Computed values

* antifluorite Be2B: MS2 compression modulus 152 GPa; vs lab value: bulk modulus 124 GPa (298 K, adiabatic)
* MgCu2-type GdAl2: BEEF-vdW compression modulus 78 GPa; vs lab value: bulk modulus 78 GPa
* MnWO4 [No. 13]: PBEsol, under hydrostatic pressure compression modulus 132 GPa; vs lab value: bulk modulus 131 GPa (single crystal, high-pressure single-crystal diffraction of Macavei and Schulz)
* rhombohedral Bi2Se3: MS2, Reuss's bound, as under hydrostatic pressure compression modulus 15 GPa; vs lab value: bulk modulus 53 GPa (rhombohedral tetradymite, 300 K, high-pressure powder XRD)
* wurtzite ZnS: AM05 compression modulus 75 GPa; vs lab value: bulk modulus 76 GPa (single crystal)
* rock-salt LaS [Fm-3m]: PBE0 compression modulus 88 GPa; vs lab value: bulk modulus 89 GPa (powder, synchrotron X-ray diffraction in a diamond anvil cell)
* AlSb [No. 216]: PET-MAD, Reuss's bound at 300 K, on a structure that the potential relaxed and DFT didn't compression modulus 50 GPa; vs lab value: bulk modulus 58.2 GPa (zincblende)
* YCu2 [Imma]: LAK compression modulus 78 GPa
* ZnAl2O4 spinel: SCAN compression modulus 216 GPa; vs lab value: bulk modulus 201.7 GPa (gahnite, powder, isothermal, third-order Birch-Murnaghan, unusually high K' = 7.62)
* cubic SrGeO3: BEEF-vdW compression modulus 152 GPa; vs lab value: bulk modulus 194 GPa (powder X-ray diffraction in a diamond anvil cell)
* orthorhombic PbHfO3 [No. 55]: r2SCANh compression modulus 136 GPa; vs lab value: bulk modulus 142 GPa (orthorhombic perovskite)
* Eu [Im-3m]: AM05 compression modulus 16 GPa; vs lab value: Eu (bcc, Im-3m): bulk modulus 8.3 GPa (300 K)
* TiBe12 [I4/mmm]: PBE0 compression modulus 132 GPa; vs lab value: bulk modulus 136 GPa (ceramic, ultrasonic velocity)
* rocksalt CaTe [No. 225], after r2SCAN+rVV10 structural relaxation: RPA compression modulus 41 GPa; vs lab value: bulk modulus 42 GPa (powder)
* orthorhombic SmAlO3: r2SCAN+D3 compression modulus 204 GPa; vs lab value: bulk modulus 198 GPa (perovskite, isotropic aggregate)
* zincblende BP [No. 216]: HSE06 hybrid DFT compression modulus 174 GPa; vs lab value: bulk modulus 172 GPa